DFT results

## GaN
DFT-r2SCAN results
a-axis lattice constant: 3.183 Å
lattice parameter c: 5.183 Å
experimental value: a = 3.189, c = 5.186 Å (wurtzite, single crystal, 5e+19 carriers per cm³, 298 K, high-pressure grown platelets)

## orthorhombic SnSe [Pnma]
optB88-vdW results
a-axis lattice constant: 11.757 Å
b-axis lattice constant: 4.208 Å
lattice parameter c: 4.545 Å
experimental value: a = 11.48, b = 4.15, c = 4.43 Å (orthorhombic Pnma layered, ceramic, 300 K, Pnma setting, XRD, on the paper's own axes)

## B4C [Cm]
LAK results
a-axis lattice constant: 8.784 Å
b-axis lattice constant: 5.616 Å
lattice parameter c: 5.071 Å
β: 118.90 deg

## Rh2O3 [R-3c]
LAK results
a-axis lattice constant: 5.219 Å
lattice parameter c: 14.057 Å
experimental value: a = 5.13, c = 13.85 Å (powder)

## hexagonal FeGe [P6/mmm]
DFT-PBEsol results
a-axis lattice constant: 4.900 Å
lattice parameter c: 3.980 Å
experimental value: a = 4.998, c = 4.051 Å (single crystal, 293 K, single-crystal X-ray diffraction)

## orthorhombic GeS2 [Fdd2]
HSE06+D3 results
a-axis lattice constant: 11.674 Å
b-axis lattice constant: 22.305 Å
lattice parameter c: 6.781 Å
experimental value: a = 11.66, b = 22.34, c = 6.86 Å (diffraction, on the paper's own axes)

## CeRh3 [Pm-3m]
DFT-HSE06 results
a-axis lattice constant: 4.006 Å
experimental value: a = 4.023 Å (diffraction)

## GdScS3 [Pnma]
DFT-PBE results
a-axis lattice constant: 7.067 Å
b-axis lattice constant: 9.547 Å
experimental value: a = 7.036, b = 9.457, c = 6.383 Å (diffraction, on the paper's own axes)